With PET-OMat-S (machine-learned potential), we obtain for hafnium silicide (HfSi7) (space group Fm-3m) a volume of 15.2 Å³ per atom.
Calculations on Mg2RhAl2In (space group C2/m) with r2SCAN+SOC yield a volume of 18.1 Å³ per atom.
With DFT-PBEsol, we obtain for Mg3ZnO4 (space group I4/mmm) a volume of 9.4 Å³ per atom.
Calculations on V2CrMo2 intermetallic (space group I4mm) with r2SCAN+rVV10 yield a volume of 13.6 Å³ per atom.
With PET-OMat-S (machine-learned potential), we obtain for titanium nickel phosphide (TiNiP) (space group P-6m2) a volume of 13.2 Å³ per atom.
Calculations on FePdPt2 (space group P4/mmm) with DFT (r2SCAN) yield a volume of 14.6 Å³ per atom.
Calculations on silver cadmium gallium telluride (AgCdGaTe3) (space group P1) with r2SCAN+D4 yield a volume of 31.8 Å³ per atom.
With MACE-MPA-0+D3(BJ) (machine-learned potential), we obtain for hafnium titanium oxide (HfTi2O6) (space group P-31m) a volume of 11.0 Å³ per atom.
With DFT (LDA), we obtain for Ge2SO3 (space group P21) a volume of 16.1 Å³ per atom.
Calculations on cesium rubidium hydride (CsRbH2) (space group R3m) with B3LYP yield a volume of 31.1 Å³ per atom.
Calculations on Sc2CdSi2 (space group P4/mbm) with DFT-PBEsol yield a volume of 17.9 Å³ per atom.
Calculations on MgScZr2N (space group P4/mmm) with DFT (LDA) yield a volume of 17.4 Å³ per atom.
With hybrid DFT (HSE06), we obtain for TaTi2Ru3 (space group P4/mmm) a volume of 14.7 Å³ per atom.
Calculations on SnSi2 (space group I-4m2) with DFT (LDA) yield a volume of 24.1 Å³ per atom.
With PBEsol+D3(BJ), we obtain for gallium aluminum arsenide (Ga2Al3As5) (space group I-4m2) a volume of 22.7 Å³ per atom.
With r2SCAN+rVV10, we obtain for Al1 P1 S1 Si1 (space group P3m1) a volume of 21.4 Å³ per atom.
Calculations on Sr2Sb2O2S3 (space group C2/m) (+1.2% biaxial strain in the (001) plane) with DFT-PBEsol yield a volume of 21.6 Å³ per atom.
Calculations on PtCuIn4 (space group I422) with PET-OMat-S (machine-learned potential) yield a volume of 20.6 Å³ per atom.
Calculations on Ni1 P1 Si1 (space group F-43m) with DFT-PBEsol yield a volume of 13.5 Å³ per atom.
With PET-MAD-S 1.6+D3(BJ) (machine-learned potential), we obtain for Sb4 Se5 Te1 (space group Cm) a volume of 28.1 Å³ per atom.
Calculations on lutetium indium fluoride (LuInF4) (space group C2/c) with hybrid DFT (HSE06) yield a volume of 19.1 Å³ per atom.
With DFT (r2SCAN), we obtain for Au2AgIn (space group P4/mmm) a volume of 18.8 Å³ per atom.
With MS1, we obtain for Hf6NiPt intermetallic (space group Pm-3) a volume of 18.7 Å³ per atom.
With SevenNet-0 (machine-learned potential), we obtain for Ba3Mg4O7 (space group Immm) a volume of 17.1 Å³ per atom.
Calculations on Al2 Ga2 S3 Te3 (space group Cm) with SCAN+rVV10 yield a volume of 24.3 Å³ per atom.
Calculations on Pt2 S1 Se1 (space group Fmmm) with DFT (LDA) yield a volume of 19.3 Å³ per atom.
With DFT-PBEsol, we obtain for Y3Ag4InTe8 (space group C2/m) a volume of 35.8 Å³ per atom.
With rVV10, we obtain for Pd2 Pt1 S5 Te1 (space group Cm) a volume of 20.1 Å³ per atom.
With DFT-PBEsol, we obtain for HfTiCSb (space group P-6m2) a volume of 15.7 Å³ per atom.
Calculations on lead selenide (PbSe2) (space group I4/mcm) (biaxially strained by +1.5% in the (001) plane) with vdW-DF3-opt2 yield a volume of 27.3 Å³ per atom.
With DFT-PBEsol, we obtain for lanthanum magnesium germanide (LaMg4Ge3) (space group P4/mmm) a volume of 21.6 Å³ per atom.
Calculations on beta-PdCu with DFT (r2SCAN) yield a volume of 13.2 Å³ per atom. In the lab, PdCu (Pm-3m) shows a volume of 13.34 Å³/atom (diffraction).